Task: estimate the r2SCAN+rVV10 result for the (100) face of monoclinic InSbS3 (space group P21/m).
Answer: E_surf 0.3 J/m^2

Q: What does r2SCAN+rVV10 give for the (10-11) surface of Ni3Be2Si (space group P-3m1) (no spin)?
A: The E_surf is 2.5 J/m^2.

Q: What does DFT (r2SCAN) give for tetragonal YNiSi (space group P4/nmm)?
A: The mass density is 5.50 g cm⁻³, the energy above the convex hull of competing phases is 33 meV/atom, the cohesive energy of the solid is 5.29 eV per atom and the electronic DOS g(EF) is 0.86 per eV per atom.

Q: What does DFT (r2SCAN) give for YIr2B2 (space group Fddd)?
A: The G is 50 GPa and the elastic modulus is 140 GPa.

Q: What does DFT (r2SCAN) give for orthorhombic KAg3Cd2 (space group Cmcm)?
A: The mass density is 6.45 g cm⁻³, the energy above the convex hull of competing phases is 16 meV/atom, the cohesive energy of the solid is 1.98 eV per atom and the electronic DOS g(EF) is 0.19 per eV per atom.

Q: What does DFT (r2SCAN) give for hexagonal SrGa(BO3)F2 (space group P-62c)?
A: The maximum directional lattice thermal conductivity at 300 K from the Boltzmann transport equation with r2SCAN is 1.63 W/(m·K).

Task: estimate the r2SCAN+rVV10 result for the (111) face of tetragonal La2Y2O (space group P4/mmm).
Answer: work function φ 3.3 eV

As measured, Ba2In2O5 (Ima2) has an optical gap of 2.94 eV (at an unstated temperature, by diffuse reflectance spectroscopy, on a polycrystal).
Q: What does G0W0 with the Bethe-Salpeter equation (from r2SCAN) give for brownmillerite Ba2In2O5?
A: The calculated optical energy gap from BSE on top of G0W0 is 2.47 eV, the energy of the lowest-lying direct excitonic state at the G₀W₀+BSE level is 2.47 eV and the calculated exciton binding energy included in the optical gap is 0.20 eV.

Q: What does r2SCAN+U give for monoclinic CaLaFeSbO6 (space group P21)?
A: The G is 58 GPa and the elastic modulus is 153 GPa.

Task: estimate the Boltzmann transport at a constant relaxation time (r2SCAN's bands fitted to HSE06's, with spin-orbit coupling) result for monoclinic SiTeS (space group C2/m) (temperature: 600, bands: hse06, doping: 19).
Answer: n-type Seebeck coefficient S (10¹⁹ cm⁻³, 600 K, CRTA) -485 μV K⁻¹, conductivity mass of electrons (n = 10¹⁹ cm⁻³, T = 600 K) 1.04 m_0, Fermi surface complexity factor at an electron concentration of 10¹⁹ cm⁻³ and 600 K 3.0, power factor S²σ at optimal electron doping at 600 K for a relaxation time of 10 fs 33.2 μW/(cm K²), n-type PF_max (best axis, 600 K, τ = 10 fs) 54.9 μW/(cm K²) and ratio of the maximum n-type power factor along the best axis to the worst-axis power factor at the same carrier concentration and 600 K 22.9

Q: What does hybrid DFT (HSE06) give for orthorhombic Ga2SnO4 (space group Ama2)?
A: The volume is 15 Å³/atom.

Experimentally, Ga0.5In0.5P (alloy, F-43m) has a band gap of 1.98 eV.
Task: estimate the hybrid DFT (HSE06) result for CuAu-ordered InGaP2.
Answer: calculated smallest direct gap 1.75 eV, mass density 4.46 g cm⁻³ and energy above the convex hull of competing phases 28 meV/atom

Task: estimate the Boltzmann equation in the hybrid HSE06 result for In2SnTe (space group I-42d).
Answer: wave-like tunneling fraction of κL at 300 K from the Boltzmann transport equation with HSE06 2.37 % and HSE06-BTE average phonon linewidth normalized by frequency at 300 K 1.84 %

Q: What does DFT (r2SCAN) give for the (001) surface of Ba2La2O5 (space group P21/c)?
A: The E_vac − E_VBM is 4.6 eV.

Q: What does DFT (r2SCAN) give for Tb3FeB7 (space group Cmcm) (remark: 4f moments left out)?
A: The magnetic moment per atom is 0.1 μB/atom.

Task: estimate the DFT (r2SCAN) result for orthorhombic Cs2Mg3SnP4 (space group Ibam).
Answer: mass density 3.40 g cm⁻³, energy above the convex hull of competing phases -25 meV/atom and cohesive energy of the solid 3.04 eV per atom

Experiment gives Ga2Se3 (α, sphalerite, F-43m) a smallest direct gap of 2.1 eV. Experiment gives Ga2Se3 (β, Cc) a band gap of 2.04 eV (77 K, indirect, electroabsorption).
Task: estimate the r2SCANh result for tetragonal Ga2Se3 (space group I41md).
Answer: calculated smallest direct gap 2.87 eV, calculated Eg (with SOC) 2.78 eV, mass density 4.46 g cm⁻³ and energy above the convex hull of competing phases 9 meV/atom

Task: estimate the DFT (r2SCAN) result for the (100) surface of Fe2CrAl (space group F-43m).
Answer: E_surf 2.2 J/m^2

In experiments on CaO (phase not stated), the smallest direct gap is 6.93 eV (85 K, from exciton states).
Task: estimate the hybrid DFT (HSE06) result for cubic CaO (space group Pm-3m).
Answer: calculated smallest direct gap 4.82 eV

Measurements on Zn2Ge3O8 (P4332) find a volume of 10.65 Å³/atom (diffraction).
Q: What does DFT (r2SCAN) give for cubic Zn2Ge3O8 (space group P4332)?
A: The volume is 11 Å³/atom.

Q: What does hybrid DFT (HSE06) give for orthorhombic BaB2Se6 (space group Cmce)?
A: The calculated band gap is 2.6 eV.

Q: What does hybrid DFT (HSE06) give for monoclinic Mn3FeS6 (space group Pm)?
A: The ΔEf is -0.8 eV per atom.

Task: estimate the DFT (r2SCAN) result for rhombohedral La2FeAlO6 (space group R-3).
Answer: calculated smallest direct gap 1.69 eV

Task: estimate the DFT (r2SCAN) result for the (101) face of orthorhombic GdAu (space group Cmcm).
Answer: work function φ 3.2 eV